First-principles data

Formula & Space group & System & Method & Remark & Result & lab value \\
\hline
elpasolite Cs2KScCl6 & Fm-3m & - & PET-OMat-S (machine-learned potential) & - & volume 34 Å³/atom & - \\
hexagonal RbSn2AsBr2 & P-6m2 & - & DFT-PBE & - & energy of formation -0.8 eV/atom & - \\
tetragonal Al & I4/mmm & - & PET-OMAD-S (machine-learned potential) & - & volume 17 Å³/atom & Al (Fm-3m): volume 16.60 Å³/atom (diffraction) \\
trigonal MgZn2O3 & P3m1 & ε_biax = +3% in the (0001) plane, all other strains zero & HSE06@PBE & - & computed smallest direct gap 2.818 eV & MgZn2O3 (alloy, P63mc): band gap 3.99 eV (film, optical transmission) \\
rhombohedral Mn3PdFe3 & R3 & - & DFT-PBEsol & doubtful & density of states within about 0.2 eV of the Fermi level 1.379 states/eV per atom & - \\
orthorhombic ScTi3C4 & Cmmm & - & GFN1-xTB (tight binding) & - & lowest optical phonon at the zone centre (negative if imaginary) 187.1 cm⁻¹ & - \\
trigonal Cu2MnN2 & P-3m1 & - & DFT-r2SCAN & - & energy of formation 0.1 eV/atom & - \\
orthorhombic BiScO3 & Pnma & uniaxially strained by +1.5% along [100] & SevenNet-l3i5 (machine-learned potential) & - & energy relative to the unstrained cell 1.570 meV/atom; uniaxial stress, positive in tension 2.520 GPa & - \\
rhombohedral CuZnSn2O6 & R3 & P = 8 GPa & DFT-PBE & - & density of states at the Fermi level 0.468 states/eV per atom; spin polarisation near the Fermi level -100 %; largest spin moment on one atom 0.636 μB & - \\
tetragonal Cr3Pt9Ga4 & P4/mmm & - & DFT-PBE & - & largest spin moment on one atom 3.070 μB & - \\
monoclinic ordered Sn0.5Ge2.5N4 & Pm & -1.2% isotropic strain within the (001) plane & DFT-r2SCAN & - & lattice constant a 8.022 Å; lattice constant b 3.101 Å; lattice constant c 8.234 Å; density 5.488 g/cm³; mean distance to the nearest neighbour 1.843 Å; shortest distance from Sn to its first shell of neighbours 1.961 Å & - \\
triclinic SnSeS & P1 & - & DFT (LDA) & - & mean electron mass 0.28 m_e & - \\
hexagonal MoSSe & P-6m2 & uniaxially strained by -1.6% along [1-100] & PBE+D3(BJ) & - & computed smallest direct gap 0.966 eV & - \\
tetragonal Fe3CoPd3 & I4mm & - & DFT-r2SCAN & - & density of states within about 0.2 eV of the Fermi level 0.501 states/eV per atom; spin polarisation near the Fermi level -49.03 %; largest spin moment on one atom 3.141 μB & - \\
OsFe2Si2P10 & P-1 & - & DFT-PBE & - & volume 15 Å³/atom & - \\
Hf3NbO8 & P-4m2 & -1.6% biaxial strain in the (110) plane & PET-MAD-S 1.6 (machine-learned potential) & - & energy relative to the unstrained cell 8.462 meV/atom; mean in-plane stress, positive in tension -7.968 GPa & - \\